DFT results

Calculations on O7Si2Ti2 in C2/m, monoclinic with DFT (PBEsol) yield a unit-cell parameter a of 6.314 Å, a length of lattice vector b of 8.076 Å, a cell length c of 4.818 Å, a theoretical density of 3.641 g/cc, a mean nearest-neighbour (NN) spacing of 1.700 Å and a conventional-cell β of 101.6 deg.

Calculations on the manganese boride MnB in Cmcm, orthorhombic ((001)-plane biaxial strain: +1%) with DFT (PBEsol) yield a unit-cell parameter a of 2.942 Å, a length of lattice vector b of 7.607 Å, a cell length c of 2.915 Å, a theoretical density of 6.694 g/cc, a mean nearest-neighbour (NN) spacing of 1.971 Å and a shortest B–X distance (X in the first shell) of 1.798 Å. When MnB (Cmcm) is measured, a = 3.01, b = 7.639, c = 2.942 Å (single crystal, single-crystal X-ray diffraction, on the paper's own axes). When unstrained MnB (Pnma) is measured, the density is 6.2 g/cm³ (288 K).

Calculations on Ir4AgCu intermetallic in Amm2, orthorhombic (-1.2% uniaxial strain parallel to [010]) with r2SCAN meta-GGA yield a unit-cell parameter a of 4.503 Å, a length of lattice vector b of 7.949 Å, a cell length c of 4.770 Å, a theoretical density of 18.29 g/cc, a mean nearest-neighbour (NN) spacing of 2.604 Å and a shortest Ag–X distance (X in the first shell) of 2.677 Å.

Calculations on CdSiP2 in I-42d (-2.4% uniaxial strain along [110]) with HSE06 hybrid DFT yield a unit-cell parameter a of 5.626 Å, a cell length c of 10.63 Å, a theoretical density of 3.997 g/cc, a mean nearest-neighbour (NN) spacing of 2.320 Å, a shortest Cd–X distance (X in the first shell) of 2.544 Å and a first-shell Cd bond distance (max.) of 2.561 Å. Experimentally, unstrained CdSiP2 (I-42d) has a = 5.678 Å. Experimentally, unstrained CdSiP2 (chalcopyrite, I-42d) has a density of 4 g/cm³.

Calculations on ScTi4In5 in P4/mmm with DFT (PBEsol) yield a unit-cell parameter a of 2.993 Å, a cell length c of 21.18 Å, a theoretical density of 7.094 g/cc and a mean nearest-neighbour (NN) spacing of 2.968 Å.

With HSE06 hybrid DFT, we obtain for HgMg2SeTe3Zn in Pmm2, orthorhombic a unit-cell parameter a of 4.451 Å, a length of lattice vector b of 8.919 Å, a cell length c of 6.283 Å, a theoretical density of 5.168 g/cc and a mean nearest-neighbour (NN) spacing of 2.635 Å.

With HSE06 hybrid DFT, we obtain for the strontium hafnium platinum oxide Sr2HfPtO6 in C2/m, monoclinic a unit-cell parameter a of 9.796 Å, a length of lattice vector b of 5.648 Å, a cell length c of 5.698 Å, a theoretical density of 8.338 g/cc, a mean nearest-neighbour (NN) spacing of 2.112 Å and a conventional-cell β of 125.4 deg.

With r2SCAN meta-GGA, we obtain for Hf2ZrN2 in R3m (at 5 GPa) a unit-cell parameter a of 3.195 Å, a cell length c of 23.27 Å, a theoretical density of 11.53 g/cc, a mean nearest-neighbour (NN) spacing of 2.255 Å, a shortest Zr–X distance (X in the first shell) of 2.313 Å and a first-shell Zr bond distance (max.) of 2.313 Å.